crystal, space group, theory, result, experiment
AlVO4, No. 12, DFT (r2SCAN), hole mass 23° off the ab-plane normal 2.3 m0; hole mass along the b-axis 4.6 m0; hole effective mass mh* at 23° from [100] 6.8 m0, -
C14H20N2O10, No. 2, r²SCAN+rVV10, cell volume per atom 8 A^3/atom, "volume = 9.09 Å³/atom (298 K, diffraction)"
PdCu5Al2, No. 55, DFT (r2SCAN), cell volume per atom 13 A^3/atom, -
K2UTiSe4, No. 10, r²SCAN+rVV10, site-projected magnetic moment of U 2.31 Bohr magnetons; site-projected magnetic moment of Ti 1.26 Bohr magnetons, -
Sm2Mo4O15, P-1, r²SCAN shifted to the HSE06 gap, principal refractive index at 589 nm (58° from b) 2.06; refractive index at 589 nm at 25° to the c axis 2.10; RI at 589 nm (vibration direction 26° from a) 2.12, -
BiMnCl6, No. 5, hybrid DFT (HSE06), calculated minimum direct band gap 1.70 eV; bandgap calculated with spin–orbit coupling (SOC) 1.59 eV, -
Li3Pm2ErSe6, No. 12, DFT (r2SCAN), electron effective mass for density of states calculations 1.1 m0; conduction-band effective DOS at 300 K 3.1e+19 cm⁻³; energy separation to the next conduction band 0.42 eV; effective mass of a hole (m*h) 0.76 m0; hole density-of-states effective mass 1.8 m0; valence band effective density of states Nv at 300 K 6.2e+19 cm⁻³, -
TaV5C4, C2/m, DFT (r2SCAN), K0 244 GPa, -